Computed values

1. CuP2 (space group P21/c): r2SCAN computed band gap 1.00 eV [expt.: band gap = 1.55 eV (optical absorption edge at room temperature)]
2. tetragonal Y₂Ge₂O₇: r2SCAN computed band gap 4.69 eV
3. CuAlₓGa₁₋ₓS₂ (x = 0.75) (space group I-42d, No. 122), configurationally random alloy: HSE06 computed band gap 2.80 eV
4. RbReH2Cl8 (space group P-1): r2SCAN+rVV10 computed band gap 0.12 eV
5. C₁₈H₁₈ClFeN (space group P-1, No. 2): r2SCAN+rVV10 computed band gap 3.09 eV
6. IrCuB (space group Fdd2, No. 43): r2SCAN computed band gap 0.00 eV
7. MgHg₂S₃ (space group Cmc2₁, No. 36): r2SCAN+rVV10 computed band gap 1.13 eV
8. HfₓZr₁₋ₓSiO₄ (x = 0.5) (space group I4₁/amd, No. 141), configurationally random alloy: HSE06 computed band gap 6.65 eV
9. Y₁.₅Sc₄.₅WO₁₂ (space group R-3, No. 148), configurationally random alloy: HSE06 computed band gap 4.71 eV
10. Be₂GeSiP₄ (space group I-4, No. 82): r2SCAN computed band gap 1.09 eV
11. Cu₂ZnSnS₄ (space group I-42m, No. 121): r2SCAN computed band gap 0.33 eV
12. Lu₂Ru₁.₂₅Ti₀.₇₅O₇ (space group Fd-3m, No. 227), configurationally random alloy: HSE06 computed band gap 1.83 eV
13. Sr(InₓY₁₋ₓ)₂O₄ (x = 0.875) (space group Pnma, No. 62), configurationally random alloy: HSE06 computed band gap 3.69 eV
14. (LuₓGd₁₋ₓ)₂O₃ (x = 0.875) (space group Ia-3, No. 206), configurationally random alloy: HSE06 computed band gap 5.32 eV
15. Mo(S₁₋ₓSeₓ)₂ (x = 0.6285) (space group R3m, No. 160), configurationally random alloy: HSE06 computed band gap 1.45 eV
16. La₃Ir₀.₈₇₅Ta₀.₁₂₅O₇ (space group Cmcm, No. 63), configurationally random alloy: HSE06 computed band gap 1.69 eV